Computed values

orthorhombic Pb₄SSe₂Te in Cmme was studied in GFN1-xTB (tight binding), where its K0 equals 99 GPa.
Heusler MnPd₂Sn was studied in DFT (PBEsol), where its magnetization M equals 1.03 μB per atom. Experimentally, it has a saturation moment per atom of 1.058 μB (saturation magnetisation).
monoclinic C₂NSi₃W₆ in P2 (+0.5% equibiaxial strain in (001)) was studied in r2SCAN-L, where its N(E) within ~0.4 eV of EF equals 0.471 states/eV per atom.
Within DFT (r2SCAN), tetragonal AlBa₄ in I4/m is found to have a volume per atom of 52.6 Å³/atom.
orthorhombic CKNS (under uniaxial strain of +1% in the [100] direction) was studied in DFT (PBEsol), where its elastic strain energy equals 0.091 meV/atom and its uniaxial stress (tension positive) equals 0.210 GPa.
Within PET-OMAD-S (machine-learned potential), monoclinic CuSe₂Y in C2/m is found to have a lowest ω_opt(Γ) (< 0 if imaginary) of 67.69 1/cm.
TiIr in P4/mmm (-0.8% uniaxial strain along [001]) was studied in vdW-DF-cx (remark: doubtful), where its elastic strain energy equals 0.900 meV/atom.
Within DFT (r2SCAN), TiPd2 in I4/mmm is found to have a lattice parameter a of 3.248 Å, a c-axis lattice parameter of 8.691 Å, a density of 9.442 g/cm3, an average nearest-neighbor distance of 2.672 Å, a shortest Pd nearest-neighbour distance of 2.672 Å and a maximum distance from Pd to its first-shell neighbors of 3.248 Å. In experiments on it, a = 3.24, c = 8.48 Å (MoSi2 type).
trigonal Co₂Ge₂LaZr in P-3m1 was studied in MACE-MPA-0 (machine-learned potential), where its C44 equals 55.22 GPa, its νH equals 0.262, its longitudinal sound speed in the polycrystalline material equals 5.011 km s⁻¹, its shear sound speed (polycrystalline) equals 2.845 km s⁻¹ and its elastic Debye temperature θD equals 355.3 K.
orthorhombic N₂Sc₈Si₃Sn in Amm2 was studied in DFT (r2SCAN), where its formation energy per atom equals -1.13 eV atom⁻¹.
YTaN2O in C2/m was studied in DFT (PBEsol), where its volume per atom equals 12.1 Å³/atom.
TaMoCo in I4mm was studied in DFT (PBEsol), where its lowest ω_opt(Γ) (< 0 if imaginary) equals 137.3 1/cm.
Within DFT (PBEsol), monoclinic AsGa₄PSb₂ in Cm (shear strain of +2.25% between the [001] and [010] directions) (remark: doubtful: the k-mesh, or the interpolation on it, may be too coarse) is found to have a N(E) within ~0.2 eV of EF of 0.032 states/eV per atom.
Within DFT (r2SCAN), hexagonal mercuric oxide in P6₃mc (remark: doubtful: this method may have relaxed the cell to another structure than the given one) is found to have a 589 nm reflectivity of 22.27 %, a n(589 nm) of 2.480, an imaginary part of the refractive index at 589 nm of 0.807, a n(193 nm) of 1.911 and an imaginary part of the refractive index at 193 nm of 0.897. In experiments on HgO (phase not stated), the refractive index is 2.37 (at 589 nm, lower of two listed values).
Within hybrid DFT (HSE06), trigonal Ag₂BiIn₅Ni₂ in P3m1 (-1.5% equibiaxial strain in (0001)) is found to have a calculated bandgap energy of 0.00 eV.
triclinic Cd₈Mg₂SSeTe₈ in P1 was studied in DFT (r2SCAN), where its lattice parameter a equals 7.866 Å, its lattice constant b equals 9.107 Å, its c-axis lattice parameter equals 10.11 Å, its density equals 5.224 g/cm3, its average nearest-neighbor distance equals 2.716 Å and its shortest Se nearest-neighbour distance equals 2.563 Å.
orthorhombic cesium oxide in Pnma was studied in DFT (PBEsol), where its calculated bandgap energy equals 1.70 eV. Experiment gives Cs2O (R-3m) a band gap of 2.0 eV.
Within DFT (r2SCAN), tetragonal Au₆NiPd in I4/mmm (+2% (001) biaxial strain, out-of-plane dimension fixed) is found to have a N(E) within ~0.2 eV of EF of 0.443 states/eV per atom, an elastic strain energy of 12.19 meV/atom and a mean biaxial stress (tension positive) of 5.694 GPa.
trigonal CN₂O₂Y₂ in P-3m1 was studied in RPA@r2SCAN (remark: doubtful: it includes the strain energy of another functional's geometry), where its formation energy per atom equals -2.36 eV atom⁻¹.
tetragonal AuCoSn in I4/mmm was studied in vdW-DF3-opt1, where its N(E) within ~0.2 eV of EF equals 0.825 states/eV per atom.
TaNbMo12 in R-3 (-0.75% biaxial strain in the (0001) plane) was studied in DFT (PBEsol), where its N(E) within ~0.4 eV of EF equals 0.564 states/eV per atom, its elastic strain energy equals 2.255 meV/atom and its mean biaxial stress (tension positive) equals -3.152 GPa.
Within hybrid DFT (HSE06), cubic NiPt₇ in Fm-3m (under uniaxial strain of -3% in the [111] direction) (remark: doubtful: the cells may be in different spin or electronic states, so their differences needn't come from the stated change) is found to have an elastic strain energy of -66.62 meV/atom and a uniaxial stress (tension positive) of -9.611 GPa.
monoclinic Cl₂HgSSb₂Se in Cm was studied in DFT-LDA (remark: doubtful: it relaxed to a cell whose proportions differ from the given one's by over 8%), where its volume per atom equals 25.3 Å³/atom.
Within DFT (r2SCAN), cubic perovskite lanthanum titanium trioxide (at p = 16 GPa) is found to have a lattice parameter a of 3.846 Å, a density of 6.853 g/cm3, an average nearest-neighbor distance of 2.082 Å, a shortest O nearest-neighbour distance of 1.923 Å, a maximum distance from O to its first-shell neighbors of 1.923 Å and a volumetric change of -6.706 %. Experiment gives LaTiO3 (Pm-3m) at ambient pressure a = 3.92 Å (diffraction).